Within evGW0@r2SCAN, Sn2HfSiO6 (R3, no. 146) is found to have a calculated widest DOS gap near the Fermi level EF of 3.717 eV and a calculated energy gap between occupied and unoccupied states of 3.717 eV.
A neutral N vacancy (site 3 of 3) in Ga5AlN5As (P3) (36-atom cell) was studied in r2SCAN0, where its calculated widest DOS gap near the Fermi level EF equals 1.403 eV, its calculated energy gap between occupied and unoccupied states equals 1.358 eV, its net spin magnetic moment per cell equals 1 μ_B and its maximum local spin moment equals 0.142 μ_B.
Cd3Zn3TeS3Se2 (Cm, no. 8) was studied in GW (G0W0 from r2SCAN), where its calculated widest DOS gap near the Fermi level EF equals 1.820 eV and its calculated energy gap between occupied and unoccupied states equals 1.820 eV.
Experimentally, HfSiO4 (amorphous) has a band gap of 6.0 eV. Within DSH, HfSiO4 (I41/amd) is found to have a calculated widest DOS gap near the Fermi level EF of 8.619 eV and a calculated energy gap between occupied and unoccupied states of 8.619 eV.
A P atom occupying a Se lattice site (PSe) (next to 3 Ge) in ordered Sn0.5Ge0.5SSe (P3m1, no. 156) (substitution level 1/8) was studied in HSE06+D3(BJ), where its calculated widest DOS gap near the Fermi level EF equals 0.386 eV, its calculated energy gap between occupied and unoccupied states equals 0.386 eV, its net spin magnetic moment per cell equals 1 μ_B and its maximum local spin moment equals 0.377 μ_B.
Within r²SCAN, a neutral As vacancy (VAs) (site 1 of 2) in ordered Rb0.5K0.5PbAs (P3m1, no. 156) (24 atoms per supercell) is found to have a calculated widest DOS gap near the Fermi level EF of 0.361 eV and a calculated energy gap between occupied and unoccupied states of 0.000 eV.
Cs3H2Br (P-3m1, no. 164) was studied in DD-r2SCANH, where its calculated widest DOS gap near the Fermi level EF equals 5.123 eV and its calculated energy gap between occupied and unoccupied states equals 5.123 eV.
Within B3LYP, a neutral Se vacancy (VSe) (next to 2 Cd and 2 Zn) in ordered Mg0.25Cd0.25Zn0.5Se (Pmm2, no. 25) (32 atoms per supercell) is found to have a calculated widest DOS gap near the Fermi level EF of 2.352 eV and a calculated energy gap between occupied and unoccupied states of 2.352 eV.
Within optPBE-vdW, a Ru atom occupying a Fe lattice site (RuFe) in ZrFeZn4 (F-43m, no. 216) (substitution level 1/4) is found to have a calculated widest DOS gap near the Fermi level EF of 0.280 eV and a calculated energy gap between occupied and unoccupied states of 0.280 eV.
Experimentally, MgMoO4 (C2/m) has an optical gap of 4.97 eV (the energy at which the edge's Urbach tails converge, from 100 to 500 K, by optical absorption, on a single crystal). A F atom occupying an O lattice site (FO) (2-fold site) in magnesium molybdate (C2/c, no. 15) (substitution level 1/24) was studied in HSE06+D3(BJ) (remark: doubtful), where its calculated widest DOS gap near the Fermi level EF equals 2.258 eV.
Within DD-r2SCANH, Na2LiRhH6 (Fm-3m, no. 225) is found to have a calculated widest DOS gap near the Fermi level EF of 5.131 eV and a calculated energy gap between occupied and unoccupied states of 5.131 eV.
Within TM, a neutral As vacancy (site 1 of 5) in Ga2Al3As5 (Cm) (30-atom cell) is found to have a calculated widest DOS gap near the Fermi level EF of 0.673 eV and a calculated energy gap between occupied and unoccupied states of 0.000 eV.